Calculated properties

Compound & Symmetry & System & Theory & Remark & Result & measured \\
\hline
YFeO3 orthoferrite(001) & - & film thickness 5.1 Å & DFT (PBEsol) & - & total magnetic moment per atom 0.69 Bohr magnetons per atom & - \\
Ca7Mg2SN5 & P1 & close pair & MS1 & doubtful: it includes the strain energy of another functional's geometry & pair association energy (negative favors association) 0.493 eV & - \\
RuGa & P4/mmm & -1.5% biaxial strain in the (001) plane & PBEsol+DMFT & - & long-time d-shell moment in the paramagnet (maximum over sites) 0.157 μB; largest equal-time local magnetic moment of any d shell 1.460 μB & - \\
KNaTl2Br4 & P2/m & Pb substituting for Tl (site 1 of 2), 1 in 8 & r2SCAN+rVV10 & - & total spin moment ms of the cell 1 μB; largest local spin magnetic moment μ_spin 0.437 μB & - \\
Sc2NiIn & P4/mmm & - & DFT (PBEsol) & - & density of states within about 0.4 eV of the Fermi energy 0.690 states/eV per atom & - \\
Sr5N2Se2 & C2/m & (110) surface, 9.2 Å film & HSEsol & - & calculated Eg 1.51 eV & - \\
InGa5P2As4 & Pmm2 & neutral P antisite on the As site (PAs) (site 3 of 4), 24-atom supercell, referenced to the pure elements & MACE-MPA-0 (machine-learned potential) & - & E_f -0.12 eV & - \\
SbVO4 & I41md & - & PBE0 & doubtful & calculated maximum bandgap in the neighbourhood of the Fermi energy 2.461 eV & - \\
Na2FeSe2 & Ibam & neutral vacancy on the Se sublattice (VSe), calculated in a cell of 30 atoms & TASK & not the ground state & total spin moment ms of the cell 22 μB; largest local spin magnetic moment μ_spin 3.442 μB & - \\
LaNiO6I(11-20) & P312 & film thickness 10.4 Å & hybrid DFT (HSE06) & - & ⟨dNN⟩ 1.891 Å; slab thickness between the outermost nuclei 9.310 Å; min. internuclear distance 1.789 Å & - \\
Sc2Ir6B & Fm-3m & Y at the Sc position (YSc), sublattice concentration 1/8 & r2SCAN+SOC & - & substitutional energy 0.63 eV & - \\
SrAgCuGe2 & I-4m2 & neutral Ag interstitial, 25-atom cell & hybrid DFT (HSE06) & - & density of states within about 0.4 eV of the Fermi energy 0.258 states/eV per atom & - \\
Zr6CN & P-31c & neutral vacancy on the N sublattice (VN), calculated in a cell of 32 atoms & WC & - & density of states within about 0.4 eV of the Fermi energy 0.949 states/eV per atom & - \\
copper bismuth oxide(100) & I4/mmm & film thickness 9.8 Å & DFT (LDA) & - & work function Φ 5.05 eV & Bi2CuO4 (P4/ncc): work function 5.79 eV (film, UPS secondary-electron cutoff) \\
ScHfPtPd & F-43m & neutral Sc antisite on the Hf site (ScHf), 32-atom supercell, referenced to the pure elements & DFT (r2SCAN) & doubtful & E_f -0.74 eV & - \\
ordered In0.6Ga0.4P0.6Sb0.4(010) & Cm & film thickness 4.2 Å & HISS & - & electron affinity χ 3.41 eV & - \\
Co2Ni8Zn(100) & C2/m & film thickness 12.2 Å & DFT (r2SCAN) & - & calculated Eg 0.00 eV & - \\
SrZn2(11-20) & P63/mmc & film thickness 8.7 Å & hybrid DFT (HSE06) & doubtful: it includes the strain energy of another functional's geometry & specific surface energy 0.68 J/m^2 & - \\
hexagonal magnesium boron nitride & - & Cr at the B position (CrB), sublattice concentration 1/8 & mBEEF & - & total spin moment ms of the cell 2.999 μB; largest local spin magnetic moment μ_spin 3.000 μB & - \\
CaVAs2O8(100) & C2/m & film thickness 8.0 Å & DFT (r2SCAN) & - & total magnetic moment per atom 0.08 Bohr magnetons per atom & - \\
TaMo3S7Te & P3m1 & neutral Ta antisite on the Mo site (TaMo) (site 3 of 3), calculated in a cell of 36 atoms & r2SCAN+rVV10 & - & avg. 1NN radial relaxation around the defect (+ outward, − inward) 0.026 Å; maximum host-atom displacement 0.032 Å & - \\
TaNb5P6 & C2 & Sb at the P position (SbP) (site 1 of 4), sublattice concentration 1/18 & hybrid DFT (HSE06) & - & calculated E_gap (HOMO-LUMO) 0.000 eV & - \\
Eu4Zn7CuGa8 & I-42m & - & hybrid DFT (HSE06) & not the ground state & near-EF spin polarization 5.79 %; largest local spin magnetic moment μ_spin 6.927 μB & - \\
TiNb3Si2 & Fmm2 & - & DFT (PBEsol) & - & ΔHf -0.67 eV/atom & - \\
Ir4Pt5 & I4/mmm & neutral Pt vacancy (next to 6 Ir and 6 Pt), 27-atom cell, Ir-rich & MS0 & doubtful: it includes the strain energy of another functional's geometry & E_f 1.45 eV & - \\
SrAuBiSe3 & P21/m & (010) surface, 12.2 Å film & hybrid DFT (HSE06) & - & electron affinity χ 4.00 eV & - \\
3R-molybdenum disulfide & R3m & - & PBE0-1/3 & - & calculated maximum bandgap in the neighbourhood of the Fermi energy 2.434 eV; calculated E_gap (HOMO-LUMO) 2.434 eV & - \\
BaZn2 & Imma & Ca at the Ba position (CaBa), sublattice concentration 1/8 & DFT (r2SCAN) & - & a-axis lattice constant 4.957 Å; b 8.033 Å; unit-cell edge length c 7.574 Å; average distance from the dopant site to its 16 nearest neighbors 3.509 Å; change in cell volume per atom -2.390 % & - \\
CaMnNiP2 & I-4m2 & - & DFT (r2SCAN) & doubtful: it relaxed to a cell whose proportions differ from the given one's by over 8%; without LO-TO splitting & highest Γ-point phonon frequency 408 cm-1 & - \\
CaMgLaAg(110) & P4mm & film thickness 8.0 Å & r2SCAN+SOC & - & specific surface energy 0.77 J/m^2 & - \\
beta-tellurium trioxide & - & P at the Te position (PTe), sublattice concentration 1/8 & hybrid DFT (HSE06) & doubtful: it includes the strain energy of another functional's geometry & substitutional energy 0.30 eV & - \\
Ca2GaGeAs(010) & P21/m & film thickness 8.3 Å & HSE12 & - & calculated Eg 0.47 eV & - \\